First-principles data

Q: What does DFT-HSE06 give for a V_O^{0} center (site 4 of 4) in Ba2O9SrTi3 in Cmm2, No. 35 (30-atom cell, from the pure elements) (remark: doubtful: it includes the strain energy of another functional's geometry)?
A: The formation energy E_f is 5.90 eV.

Q: What does SevenNet-0 (machine-learned potential) give for AlBInSb3 in Cm, No. 8?
A: The cell volume per atom is 27.0 Å3/atom.

Task: estimate the PBEsol+D3(BJ) result for a K2NiF4-type Ca2O4Si(100) slab (3.6 Å film).
Answer: EA 1.47 eV

Task: estimate the DFT-r2SCAN result for an In_Sn center (7-fold site) in Ru3Sn7 in Im-3m, No. 229 (1 in 28).
Answer: a 9.404 Å, average bond length at the dopant site (7 nearest neighbors) 2.899 Å and relative change in volume per atom -0.035 %

Task: estimate the rVV10 result for an atomically thin sheet of ordered Cd0.5Hg0.5Te in P2_1/c, No. 14 (3 layers).
Answer: energy of cleavage 0.46 J/m²

Q: What does DFT-HSE06 give for an InPd8(110) slab in I4/mmm, No. 139 (11.8 Å film)?
A: The density of states within about 0.2 eV of the Fermi energy is 0.770 states/eV per atom.

Q: What does DFT (LDA) give for a B6V2W(10-10) slab in P6/mmm, No. 191 (18.1 Å film)?
A: The WF is 5.45 eV.

Q: What does HSE06+D3 give for an atomically thin sheet of As3BiS6 in P2_1/m, No. 11 (2 layers)?
A: The EA is 4.22 eV.

Q: What does DFT-HSE06 give for an orthorhombic perovskite BaHfS3(001) slab (3.5 Å film)?
A: The EA is 3.73 eV.

Task: estimate the r²SCAN+D3(BJ)-ATM result for an AgSScSe2Sr(110) slab in Cmcm, No. 63 (7.7 Å film).
Answer: ionisation energy 5.04 eV

Task: estimate the DFT-HSE06 result for an AlGdNi(10-10) slab in P-62m, No. 189 (17.7 Å film).
Answer: calculated energy band gap 0.00 eV

Task: estimate the r²SCAN+rVV10 result for a Pb_Sc center in AlO6ScY2 in R-3, No. 148 (1 in 4).
Answer: calculated max. energy gap near E_F 2.026 eV and calculated occupied-unoccupied gap 0.427 eV

Task: estimate the DFT-HSE06 result for a Sb_As center in AsLaPd in P6_3/mmc, No. 194 (1 in 8) (remark: doubtful: the average over energy may be far from the value at the Fermi level itself, and can even change the other way).
Answer: density of states within about 0.4 eV of the Fermi energy 0.339 states/eV per atom

Q: What does optB88-vdW give for a neutral Br vacancy (site 1 of 4) in TcBr3 in Pmmn (32-atom cell, Br-rich)?
A: The formation energy E_f is 2.69 eV.

Task: estimate the MS1 result for an AlScTiZr(100) slab in P4/nmm, No. 129 (8.3 Å film).
Answer: density of states within about 0.2 eV of the Fermi energy 1.240 states/eV per atom

Task: estimate the DFT-r2SCAN result for the (100) surface of TiVGe in Pnma (6.6 Å film) (remark: doubtful: the cells may be in different spin or electronic states, so their differences needn't come from the stated change).
Answer: E_surf 2.55 J/m²

Q: What does rVV10 give for ReS4Zr in C2/m, No. 12?
A: The frequency of the lowest Γ-point optical mode (negative values denote imaginary frequencies) is -47.19 1/cm.

Q: What does DFT-HSE06 give for C substituting for O (next to 2 Ga and 1 Ta) in wolframite-type GaTaO4 in P2/c (6.25% C)?
A: The calculated max. energy gap near E_F is 3.236 eV and the calculated occupied-unoccupied gap is 3.236 eV.
As measured, undoped GaTaO4 (P2/c) has a band gap of 4.61 eV (powder, diffuse reflectance).

Q: What does HISS give for a Bi_Si center in Nb3Si2 in P4/mbm, No. 127 (1 in 12)?
A: The density of states within about 0.4 eV of the Fermi energy is 0.416 states/eV per atom.

Task: estimate the DFT-HSE06 result for a V_Cu^{0} center in AlCu3 in P6_3/mmc, No. 194 (24-atom cell, Al-rich) (remark: doubtful: it includes the strain energy of another functional's geometry).
Answer: formation energy E_f 0.77 eV

Task: estimate the MACE-MPA-0 (machine-learned potential) result for LaO6Rh2 in P-31m, No. 162.
Answer: cell volume per atom 13.7 Å3/atom

Task: estimate the DFT-HSE06 result for a Bi_P center in chalcopyrite-type CuN2P (1 in 8).
Answer: ΔE_sub 6.53 eV

Q: What does DFT-PBEsol give for the (001) surface of CeRu4Sn6 in I-42m (9.7 Å film)?
A: The WF is 4.65 eV.

Task: estimate the EV93 result for ordered In0.4Al0.6P0.6As0.4 in Imm2, No. 44.
Answer: hole effective mass (harmonic mean over directions) 0.293 m_e

Q: What does DFT-r2SCAN give for FeSSe in P2_13, No. 198?
A: The electron effective mass m* is 0.38 m_e.

Q: What does DFT-PBEsol give for a (110) film of YAu2In (about 7 Å thick, with Hg for the outermost Au)?
A: The nearest-neighbor distance averaged over all atoms is 2.966 Å, the thickness between the outermost atoms is 5.817 Å and the substituent–host nearest-neighbor distance in the film is 2.986 Å.

Task: estimate the SCAN+rVV10 result for an O_i^{0} center in Br2CoH4O2 in C2/m, No. 12 (27-atom cell).
Answer: calculated occupied-unoccupied gap 1.612 eV

Q: What does HISS give for a Cd_Zn^{0} center (site 3 of 5) in ordered Cd0.375Zn0.625S0.625Se0.375 in Cm, No. 8 (32-atom cell)?
A: The calculated max. energy gap near E_F is 2.701 eV and the calculated occupied-unoccupied gap is 2.701 eV.

Task: estimate the SCAN+rVV10 result for an Ag2InSSe2(010) slab in Cc, No. 9 (18.7 Å film) (remark: doubtful: it includes the strain energy of another functional's geometry).
Answer: E_surf 0.50 J/m²

Task: estimate the PBEsol+DMFT result for an Al3Ir2Mn(101) slab in P4/mmm, No. 123 (11.2 Å film).
Answer: calculated energy band gap 0.00 eV

Q: What does r²SCAN+D3(BJ) give for a Zr_Cu center in CuO2Sr in Cmcm, No. 63 (1 in 8)?
A: The density of states within about 0.4 eV of the Fermi energy is 0.288 states/eV per atom.

Task: estimate the HISS result for a CdK2S4Sn(100) slab in I-4, No. 82 (14.5 Å film).
Answer: EA 3.44 eV